SevenNet-l3i5 (machine-learned potential) predicts that CrB-type YGe (Cmcm) has a formation energy of -0.9 eV/atom.
r²SCAN predicts that a sheet of NbW<sub>3</sub>Te<sub>2</sub>S<sub>2</sub>Se<sub>4</sub> has a mean distance to the nearest neighbour of 2.509 Å, a height between the outermost atoms of 3.802 Å, a lattice constant a of 6.753 Å, a lattice constant b of 6.757 Å, a mean distance from S to its 3 nearest neighbours of 2.417 Å and a mean distance from Te to its 3 nearest neighbours of 2.752 Å.
GGA-PBEsol predicts that tetragonal CeNi<sub>2</sub>B<sub>2</sub>C (I4/mmm, No. 139) has a formation energy of -0.5 eV/atom.
HSE06@PBE gives rhombohedral ordered Mg<sub>0.5</sub>Zn<sub>0.5</sub>S (R3m, No. 160) a calculated band gap of 3.6 eV.
PET-OMAD-S (machine-learned potential) gives the point defect V<sub>Ge</sub><sup>0</sup> in tetragonal LaCu<sub>2</sub>Ge<sub>2</sub> (I4/mmm, No. 139) (vs. pure elements, 25 atoms/cell) a formation energy of 1.7 eV.
r²SCAN predicts that monoclinic Ge<sub>2</sub>Bi<sub>2</sub>Te<sub>5</sub> (Cm, No. 8) (remark: doubtful: the k-mesh, or the interpolation on it, may be too coarse) has a volume of 34 Å³/atom.
Experiment gives TaN (phase not stated) a formation enthalpy of -58.2 kcal/mol (298 K). r²SCAN gives hexagonal TaN (P-6m2, No. 187) (remark: doubtful: it includes the strain energy of another functional's geometry) a formation energy of -1.3 eV/atom.
AM05 predicts that monoclinic BaLa<sub>2</sub>Cl<sub>8</sub> (C2/m, No. 12) has a formation energy of -2.5 eV/atom.
rSCAN gives tetragonal NbRuAl<sub>2</sub> (I-4m2, No. 119) a density of states within about 0.2 eV of the Fermi level of 0.474 states/eV per atom and a mean Fermi velocity of 4.144 10⁵ m/s.
GGA-PBE gives the (100) surface of Ti3NbN4 (I4/mmm) (8.6 Å film) a work function of 2.8 eV.
PBE+rVV10L predicts that monoclinic ordered In<sub>0.5</sub>Al<sub>0.5</sub>S<sub>0.5</sub>Se<sub>0.5</sub> (Pm, No. 6) (remark: doubtful) has an electron effective mass of 0.19 m_e.
GGA-PBEsol predicts that C substituting for N (site 2 of 4) in Ge3Si3N8 (C2) (1 in 16) has a lattice constant a of 9.453 Å, a lattice constant b of 6.663 Å, a lattice constant c of 6.605 Å, a mean distance from the doped site to its 3 nearest neighbours of 1.863 Å and a change in volume per atom of 1.151 %.
HSE06@PBE predicts that monoclinic KSb(010) (P2<sub>1</sub>/c, No. 14) (t<sub>film</sub> = 10.6 Å) (remark: doubtful: the step to a band edge, which was taken from another method's bands, may not hold here) has an ionization potential of 3.3 eV.
r²SCAN gives ZrHf2GeO8 (Pmm2) a density of 4.669 g/cm³, a mean distance to the nearest neighbour of 1.902 Å, a lattice constant a of 3.923 Å, a lattice constant b of 6.309 Å, a lattice constant c of 9.324 Å and a mean distance from Hf to its 5 nearest neighbours of 2.011 Å.
HSE06@PBE gives orthorhombic CdBiS<sub>2</sub>Cl(001) (Pnma, No. 62) (t<sub>film</sub> = 6.3 Å) an ionization potential of 6.1 eV.
PBE+D3(BJ) predicts that the point defect V<sub>Se</sub><sup>0</sup> (site 3 of 3) in trigonal ordered MoSe<sub>1.5</sub>Te<sub>0.5</sub> (P3m1, No. 156) (-1.5% biaxial strain in the (0001) plane, 24-atom supercell) has a mean outward shift of the defect site's first shell of neighbours of -0.060 Å and a largest shift of a host atom of 0.079 Å.
HSE06@PBE predicts that tetragonal K<sub>2</sub>RbCl<sub>3</sub>(110) (I4/mmm, No. 139) (t<sub>film</sub> = 12.7 Å) has a calculated smallest direct gap of 6.178 eV.
PET-OMAD-S (machine-learned potential) gives orthorhombic ZrTa<sub>3</sub>Si<sub>2</sub>Ge<sub>2</sub> (Fmmm, No. 69) a formation energy of -0.3 eV/atom.
GGA-PBEsol gives monoclinic ordered Ga<sub>1.5</sub>Al<sub>0.5</sub>O<sub>3</sub> (Cm, No. 8) a lattice constant a of 12.20 Å, a lattice constant b of 3.025 Å, a lattice constant c of 5.768 Å and a β of the conventional cell of 103.6 °.
r2SCAN+rVV10 predicts that half-Heusler MnPtSb(110) (t<sub>film</sub> = 6.6 Å) has a largest spin moment on one atom of 4.204 μB.
GGA-PBEsol gives Si5C4Ge (Cm) a density of states within about 0.4 eV of the Fermi level of 0.102 states/eV per atom.
GGA-PBEsol gives orthorhombic ordered Ta<sub>0.5</sub>Nb<sub>0.5</sub>WMo(010) (Amm2, No. 38) (t<sub>film</sub> = 9.0 Å) a mean distance to the nearest neighbour of 2.702 Å, a distance between the film's outermost nuclei of 6.877 Å and a shortest distance between two atoms of 2.664 Å.
r²SCAN gives the point defect O<sub>Cl</sub> in rhombohedral ordered KCl<sub>0.5</sub>Br<sub>0.5</sub> (R-3m, No. 166) (1 out of 7) a lattice constant a of 4.540 Å, a lattice constant c of 22.04 Å, a mean distance from the doped site to its 6 nearest neighbours of 2.993 Å and a change in volume per atom of -2.179 %.
GGA-PBE gives tetragonal CuGaS<sub>2</sub> (P4/mmm, No. 123) a density of states within about 0.4 eV of the Fermi level of 0.367 states/eV per atom.
PET-OMat-S (machine-learned potential) predicts that BaCuCoAs2 (I-4m2) has an elastic constant C44 of 33.32 GPa.
PET-OMat-S (machine-learned potential) predicts that orthorhombic CoWP(001) (Pnma, No. 62) (t<sub>film</sub> = 10.0 Å) has a surface energy of 2.3 J/m2.
PET-MAD-S 1.6 (machine-learned potential) predicts that rhombohedral TlAuP<sub>2</sub>(11-20) (R3m, No. 160) (t<sub>film</sub> = 6.1 Å) has a surface energy of 0.3 J/m2.
PET-OMAD-S (machine-learned potential) predicts that Cd2AsP3 (C2) has a bulk modulus of 48 GPa.
r²SCAN predicts that HfWMo2SeTe7 (Pm, #6) (remark: doubtful: it includes the strain energy of another functional's geometry) has an energy of mixing from W2Mo2SeTe7 and Hf2Mo2SeTe7 in the Pm structure of 13.00 meV/atom.
In the lab, Cd0.5Zn0.5S0.5Se0.5 (wurtzite, P63mc) shows a band gap of 2.43 eV (film, 300 K, optical transmission). HSE06@PBE predicts that the (11-20) surface of CdZnSSe (P3m1) (8.0 Å film) has a calculated smallest direct gap of 2.792 eV.
GGA-PBE predicts that hexagonal TaMoS<sub>4</sub> (P-6m2, No. 187) has a density of states within about 0.4 eV of the Fermi level of 0.325 states/eV per atom.
GGA-PBEsol gives the point defect Sb<sub>Ge</sub> in beta-Ge<sub>3</sub>N<sub>4</sub> (P6<sub>3</sub>/m, No. 176) (1 out of 12) (remark: doubtful) a calculated widest gap near the Fermi level of 1.391 eV.